{"compound": "orthorhombic LaRhGe3", "space_group": "Fmm2", "method": "HSE06 hybrid DFT", "volume [Å³ per atom]": 19.6}
{"compound": "tetragonal ZrVAu", "space_group": "P4/nmm", "system": "at 2.5 GPa", "method": "DFT-LDA", "volume [Å³ per atom]": 16.6}
{"compound": "LiVTe2", "space_group": "P63/mmc", "system": "-1% biaxial strain in the (0001) plane", "method": "MS2", "volume [Å³ per atom]": 20.7}
{"compound": "orthorhombic TiRh5", "space_group": "Cmmm", "system": "uniaxial strain ε = +2% along [001]", "method": "HISS", "volume [Å³ per atom]": 13.7}
{"compound": "CdO", "space_group": "R3m", "system": "+2% uniaxial strain along [0001]", "experimental value": "unstrained CdO (Fm-3m): volume = 12.94 Å³/atom (diffraction)", "method": "DFT-LDA", "volume [Å³ per atom]": 15.9}
{"compound": "monoclinic PdTeO3", "space_group": "P21/m", "method": "rVV10", "volume [Å³ per atom]": 15.7}
{"compound": "orthorhombic ordered CdS0.5Te0.5", "space_group": "Pmn21", "system": "at 1 GPa", "method": "Stillinger-Weber (force field)", "volume [Å³ per atom]": 28.5}
{"compound": "trigonal BaIrAsO6", "space_group": "P312", "method": "DFT (PBEsol)", "volume [Å³ per atom]": 14.3}